Simulation summary

Compound & Symmetry & Case & Theory & Remark & Highest zone-center phonon [cm⁻¹] & experiment \\
\hline
wurtzite CdTe & P63mc & - & HSE06 & without LO-TO splitting & 141 & CdTe (F-43m): highest zone-centre phonon = 141 cm⁻¹ (Raman scattering) \\
HgCd$_{2}$S$_{3}$ & P6$_{3}$mc & - & PBEsol & without LO-TO splitting & 292 & - \\
SnCoCuAu & P3m1 & - & PBEsol & without LO-TO splitting & 266 & - \\
AuLi$_{3}$Se$_{2}$ & R-3c & - & PBEsol & without LO-TO splitting & 319 & - \\
Zr$_{3}$SSe$_{5}$ & P3m1 & under 1 GPa & GFN1-xTB (tight binding) & doubtful: it relaxed to a cell whose proportions differ from the given one's by over 8%; without LO-TO splitting & 258 & - \\
ZnCu$_{2}$GeS$_{3}$Te & Cm & +1.5% shear, axes [001] and [010] & HSE06 & without LO-TO splitting & 369 & - \\
AuKC$_{2}$ & P4$_{2}$/mmc & - & r2SCAN & without LO-TO splitting & 2045 & AuKC2 (P4/mmm): highest zone-centre phonon = 1997 cm⁻¹ (powder, Raman) \\
MoReS$_{3}$Te & P3m1 & under 6 GPa & rVV10 & without LO-TO splitting & 443 & - \\